AuPd<sub>2</sub>V (Cmcm); DFT (r2SCAN); cell volume per atom 15 Å3/atom
RbAgFeBr5 (C2/c); r2SCAN+U+rVV10; cell volume per atom 33 Å3/atom
GeNi<sub>3</sub>S (Pmc2<sub>1</sub>); DFT (r2SCAN); cell volume per atom 13 Å3/atom
BiCeCl<sub>6</sub> (C2/m); r2SCAN+rVV10; cell volume per atom 31 Å3/atom
Ca<sub>6</sub>FGe<sub>2</sub>N (Fm-3m); DFT (r2SCAN); cell volume per atom 22 Å3/atom
Li<sub>4</sub>Nb<sub>2</sub>Ni<sub>3</sub>O<sub>16</sub>Sn<sub>3</sub> (Cm); r2SCAN+U; cell volume per atom 11 Å3/atom
AgF<sub>6</sub>Na<sub>2</sub>Y (P2<sub>1</sub>/c); DFT (r2SCAN); cell volume per atom 15 Å3/atom
CaIrLa<sub>4</sub> (P2<sub>1</sub>/m); DFT (r2SCAN); cell volume per atom 37 Å3/atom
Cr<sub>3</sub>W<sub>4</sub> (I4/mmm); DFT (r2SCAN); cell volume per atom 14 Å3/atom
FeGe<sub>2</sub>RhY (I-4m2); DFT (r2SCAN); cell volume per atom 17 Å3/atom
AuCu<sub>4</sub>Tb (F-43m); DFT (r2SCAN); cell volume per atom 15 Å3/atom
CuF<sub>5</sub>Fr (Immm); DFT (r2SCAN); cell volume per atom 17 Å3/atom
BaSb<sub>2</sub>Zn<sub>2</sub> (Pnma); r2SCAN+rVV10; cell volume per atom 27 Å3/atom
Ca2MnSbO6 (P-1); r2SCAN+U; cell volume per atom 12 Å3/atom
MgAs2O4 (P42/mbc); DFT (r2SCAN); cell volume per atom 14 Å3/atom
AuOSeY (Cmme); DFT (r2SCAN); cell volume per atom 19 Å3/atom
InSb2O4Br (P4/mmm); DFT (r2SCAN); cell volume per atom 16 Å3/atom
barium oxide (BaO) (Pm-3n); r2SCAN+rVV10; cell volume per atom 32 Å3/atom
K<sub>3</sub>PaS<sub>6</sub>Sn<sub>2</sub> (C2/m); r2SCAN+rVV10; cell volume per atom 27 Å3/atom
AlCrO<sub>6</sub>W (P-31c); r2SCAN+U; cell volume per atom 10 Å3/atom
I<sub>6</sub>TaTl (C2/c); r2SCAN+rVV10; cell volume per atom 39 Å3/atom
AgNi<sub>2</sub>Y<sub>4</sub> (Cc); DFT (r2SCAN); cell volume per atom 23 Å3/atom
CoRhIr (P3m1); DFT (r2SCAN); cell volume per atom 13 Å3/atom
IrSiTb (Pnma); DFT (r2SCAN); cell volume per atom 18 Å3/atom; vs experimental value: volume 17.88 Å³/atom (diffraction)